Computed values

Crystal  Symmetry  System  experiment  Method  Remark  Result
CuAuSn(100) surface  #139  8.1 Å film  -  PET-OMat-S (machine-learned potential)  -  surface energy σ 0.8 J m⁻²
Ge₄SnC₃  #156  neutral vacant tin site (Va_Sn), 32-atom cell  -  DFT (PBE)  doubtful  DOS near EF (about ±0.4 eV) 0.214 states/eV per atom
tetragonal Fe₂As  #129  -  -  DFT (PBE)  -  magnetization M 1.1 μB per atom
K₃NaAg₈S₆  #8  -  -  PET-OMAD-S (machine-learned potential)  -  transverse wave speed cT in a polycrystalline solid 1.364 km s⁻¹; elastic Debye temperature θD 164.7 K
HfTiO4  I-4m2  -  HfTiO4 (orthorhombic, Pbcn): optical gap 3.42 eV (film, annealed, indirect allowed transition, XPS Hf:Ti 0.38:0.62, optical absorption)  optB88-vdW  -  calculated energy gap 2.2 eV
Cr₂BrCl₅  -  2D sheet  -  PET-OMat-S (machine-learned potential)  doubtful: the cell and its end members may not have kept one structure  mixing enthalpy ΔH_mix with respect to CrBr₃ and CrCl₃ in the same 2D structure 1.483 meV/atom
NbWMo₂S₈  #25  neutral interstitial tungsten (Wᵢ), 24-atom cell, from the pure elements  -  PET-MAD-S 1.6 (machine-learned potential)  doubtful: it includes the strain energy of another functional's geometry  defect formation energy 1.4 eV
Pb7S6Se  C2/m  neutral S vacancy (site 2 of 3), 28-atom cell  -  DFT (PBE)  -  average displacement of first-nearest-neighbor atoms away from the defect site -0.059 Å; greatest distance moved by any host atom 0.084 Å
Li₂TaNbO₆(112̄0) surface  #148  7.8 Å film  -  HSE06@PBE  -  calculated smallest direct gap 4.634 eV
MgHgZn4O6  Cm  -  -  AM05  -  calculated energy gap 0.3 eV
CrSBr  #59  2D sheet, 1 layer  CrSBr (Pmmn): optical gap 1.33 eV (film, 1 layer, 4 K, micro-photoluminescence)  HSE03  -  calculated energy gap 1.7 eV
MoSi2-type Zr₂Pd(100) surface  -  8.3 Å film  -  WC  -  DOS near EF (about ±0.2 eV) 1.063 states/eV per atom
C49 TiSi₂(001) surface  #63  5.3 Å film  TiSi2 (Fddd): work function 3.95 eV  DFT (PBE)  -  E_vac − EF 4.3 eV
AlInB₃N₅  #8  -  -  DFT (PBEsol)  -  atomic volume 8 Å³/atom
GeSiO₄  #4  neutral vacant silicon site (Va_Si), 24-atom cell  -  DFT (PBEsol)  -  average displacement of first-nearest-neighbor atoms away from the defect site -0.266 Å; greatest distance moved by any host atom 0.642 Å
CdNiO₂  -  2D sheet  -  DFT (PBE)  -  magnetization M 0.4 μB per atom